rock-salt SrSe in Fm-3m was studied in PBE0, where its formation energy per atom equals -2.29 eV atom⁻¹. Measurements on it find a formation enthalpy of -92.2 kcal/mol (298 K).
palmierite-type Ba₃O₈V₂ was studied in HSEsol, where its calculated min. direct gap equals 5.68 eV. Measurements on it find a band gap of 3.8 eV (powder, diffuse reflectance).
NdO₃Sc in Pnma, orthorhombic was studied in optB88-vdW, where its G (polycrystalline average) equals 84.8 GPa, its aggregate Young's modulus equals 218 GPa, its isotropic transverse contraction ratio equals 0.283, its C11 equals 276 GPa, its C12 equals 111 GPa and its C13 equals 126 GPa.
Within MS2, rock-salt CaSe is found to have a lattice parameter a of 5.928 Å. In the lab, CaSe (Fm-3m) shows a = 5.927 Å.